Calculated properties

1. Rb2CuAuC4 (P4/mmm), 3 + 3 superlattice: DFT (r2SCAN) theoretical density 3.894 g/cc, mean distance to the closest neighbouring atom 1.906 Å, a 4.498 Å, c lattice constant 30.32 Å, mean bond length at the Au site for 2-fold coordination 1.977 Å, mean bond length at the Cu site for 2-fold coordination 1.833 Å
2. PdAg2Au2 (Pmmn), 2 + 2 superlattice: EAM (force field) volume 16.5 Å³/atom
3. Co3Ni3Cu2 (Pmm2), 1 + 1 superlattice: MACE-MPA-0 (machine-learned potential) volume 11.2 Å³/atom
4. IrGa (Pnma): DFT (r2SCAN) volume 14.8 Å³/atom [expt.: IrGa (Pm-3m): volume = 13.55 Å³/atom (diffraction)]
5. Li2GeSe3 (Cc): DFT (PBEsol) ΔEf -0.76 eV/atom
6. Sr2Ca4SeTe5 (C2/m): DFT (PBEsol) ΔEf -1.73 eV/atom
7. Ge4SeSTe2 (Pm), 2 + 2 superlattice: hybrid DFT (HSE06) median of the energy distribution of optical transitions 2.913 eV
8. Fe2CoPdNi4 (P4/mmm), 1 + 1 superlattice: MS1 ΔEf -0.12 eV/atom
9. CsRb2Au3As2 (R-3m): DFT-LDA (remark: doubtful: it includes the strain energy of another functional's geometry) ΔEf -0.45 eV/atom
10. Mg2Y3Al (P-3m1): DFT (PBEsol) ΔEf -0.23 eV/atom
11. CuCo2Sn (P4/mmm): DFT (r2SCAN) (remark: doubtful: it relaxed to a cell whose proportions differ from the given one's by over 8%) vL (polycrystal) 4.921 km/s, polycrystalline shear wave velocity 2.585 km/s, θD from the mean sound velocity 361.4 K
12. CdHgMg4S2Te3Se (Cm), 2 + 2 superlattice: HSEsol theoretical electronic band gap 1.34 eV
13. Sc2Zr3Ti3P4 (Pmm2), 1 + 1 superlattice: hybrid DFT (HSE06) ΔEf -1.14 eV/atom
14. LaAlSe2 (Pm): vdW-DF-C09 volume 24.3 Å³/atom
15. Ca2HfTiSb4 (P2/m), 1 + 1 superlattice: DFT (r2SCAN) mean bond length at the Ti site for 6-fold coordination 2.854 Å, mean bond length at the Hf site for 6-fold coordination 2.908 Å
16. fluorite-type PtIn2: hybrid DFT (HSE06) density of states within about 0.4 eV of the Fermi energy 0.325 states/eV per atom
17. Ti2C (P-3m1): MS-B86bl (remark: doubtful: it includes the strain energy of another functional's geometry) ΔEf -0.65 eV/atom
18. Ti3Pb (Pm-3n): hybrid DFT (HSE06) spin polarisation near the Fermi level -1.79 %, largest local magnetic moment (spin contribution) 0.982 μ_B
19. MgZrCo2Ni2 (P-4m2), 2 + 2 superlattice: hybrid DFT (HSE06) theoretical electronic band gap 0.00 eV
20. FeCoRuGe (F-43m), 1 + 1 superlattice: DFT (r2SCAN) vL (polycrystal) 5.917 km/s, polycrystalline shear wave velocity 2.961 km/s, θD from the mean sound velocity 425.9 K
21. BaCoRhAs2 (I-4m2): PET-OMat-S (machine-learned potential) volume 21.0 Å³/atom
22. hcp Au (P63/mmc): DFT-LDA second-order elastic constant C33 255.7 GPa, second-order elastic constant C44 27.69 GPa, Poisson's ratio νH in the Hill approximation 0.419, vL (polycrystal) 3.321 km/s, polycrystalline shear wave velocity 1.243 km/s, θD from the mean sound velocity 163.7 K [expt.: Au (Fm-3m): Poisson's ratio = 0.42; Au (phase not stated): longitudinal speed of sound = 3.24 km/s (plate (bulk) velocity), transverse speed of sound = 1.2 km/s (from measured elastic properties), Debye temperature = 165 K (limit as T approaches 0 K)]
23. Bi2VSbO8 (I-4), 1 + 1 superlattice: SevenNet-l3i5 (machine-learned potential) θD from the mean sound velocity 251.7 K
24. V6MoFe (Pm-3): WC theoretical electronic band gap 0.00 eV
25. NiO2, sheet, two layers, parallel, O over a deeper O: rVV10 bilayer E_bind per unit area 0.387 J/m^2
26. LiPdAu (Imma), 1 + 1 superlattice: DFT-LDA (remark: doubtful: it includes the strain energy of another functional's geometry) ΔEf -0.27 eV/atom
27. Sc3BiSeS (Pmmm), 1 + 1 superlattice: DFT (r2SCAN) volume 21.8 Å³/atom
28. Co2Al2Ge (P-3m1): DFT (PBEsol) ΔEf -0.45 eV/atom
29. Mg2Ga2S5, isolated sheet, two layers, turned 180°, S over S: r²SCAN+D3(BJ) ionization potential (IP) 5.74 eV
30. TaNb3Co2Ni2 (I4mm), 1 + 1 superlattice: DFT (PBEsol) ΔEf -0.12 eV/atom
31. Al2S2Te (I41md): DFT (PBEsol) K0 28 GPa
32. PtCu3 (I4/mmm): DFT (r2SCAN) (remark: doubtful: two programs disagree under PBEsol) refractive index at a wavelength of 193 nm 1.275